We ran DFT (r2SCAN) on ordered Mg0.4Cd0.6Se [I-4m2, No. 119] and found that its static dielectric constant ε0 is 8.5. We ran DFT (r2SCAN) on CaFe2O4-type SrIn2O4 and found that its static dielectric constant ε0 is 13.3. When it is measured, the static permittivity is 12.3 (polycrystal, 96.5% dense, microwave dielectric measurement). When Co1 Mn1 O12 V4 [C2, No. 5] is calculated with r2SCAN+U, with HSE06's ε∞, the static dielectric constant ε0 is 8.8. When Cu2 Nb8 O21 [C2/m, No. 12] is calculated with DFT (r2SCAN), the static dielectric constant ε0 is 32.0. We ran DFT (r2SCAN) on B2 Cs2 Hf1 O6 [R-3m, No. 166] and found that its static dielectric constant ε0 is 7.9. When Ba4 O26 Ti11 [P1, No. 1] is calculated with r2SCANh, the static dielectric constant ε0 is 37.5. When CeZr6O14 [Pmm2] is calculated with r2SCANh, the static dielectric constant ε0 is 53.3. When Cu3 Sb4 Y3 [I-43d, No. 220] is calculated with DFT (r2SCAN), the static dielectric constant ε0 is 30.6.